Computed values

DFT-r2SCAN gives In substituting for Si (site 2 of 2) in 4H-SiC (P63mc) (1 in 16) a lattice constant a of 3.103 Å, a lattice constant c of 10.23 Å, a mean distance from the doped site to its 4 nearest neighbours of 2.119 Å and a change in volume per atom of 3.183 %. DFT-PBEsol gives Si3CGe2 (I-4m2, tetragonal) a lattice constant a of 3.621 Å, a lattice constant c of 15.66 Å, a density of 3.907 g/cm³, a mean distance to the nearest neighbour of 2.191 Å and a shortest distance between two atoms of 2.054 Å. DFT-r2SCAN gives rock-salt PbSe (Fm-3m) a lattice constant a of 6.181 Å, a density of 8.050 g/cm³, a mean distance to the nearest neighbour of 3.090 Å and a mean distance from Pb to its 6 nearest neighbours of 3.090 Å. Experimentally, PbSe (Fm-3m) has a = 6.123 Å (rocksalt) and a density of 8.15 g/cm³ (300 K). DFT-r2SCAN gives BaTe2 (I4/mcm, tetragonal) a lattice constant a of 7.250 Å and a lattice constant c of 9.021 Å. Measurements on it find a = 7.181, c = 8.898 Å (single crystal, single-crystal X-ray diffraction). r²SCAN+D3(BJ) gives Sb4Se3Te3 (Cm) a lattice constant a of 20.22 Å, a lattice constant b of 4.153 Å, a lattice constant c of 7.188 Å, a density of 6.135 g/cm³, a mean distance to the nearest neighbour of 2.914 Å and a β of the conventional cell of 96.90 °. DFT-PBEsol gives HfTiNbN3 (C2, monoclinic) a lattice constant a of 5.338 Å, a lattice constant b of 9.333 Å, a lattice constant c of 3.086 Å, a density of 9.559 g/cm³, a mean distance to the nearest neighbour of 2.156 Å and a mean distance from Ti to its 6 nearest neighbours of 2.164 Å. DFT-PBEsol gives RuCoZnGe (F-43m, cubic) a lattice constant a of 5.824 Å, a density of 10.02 g/cm³, a mean distance to the nearest neighbour of 2.522 Å and a shortest distance between two atoms of 2.522 Å. DFT-PBE gives AlNi (R-3m, rhombohedral) a lattice constant a of 2.728 Å, a lattice constant c of 11.73 Å, a density of 5.646 g/cm³, a mean distance to the nearest neighbour of 2.511 Å and a mean distance from Ni to its 12 nearest neighbours of 2.619 Å. Measurements on AlNi (Pm-3m) find a density of 5.88 g/cm³.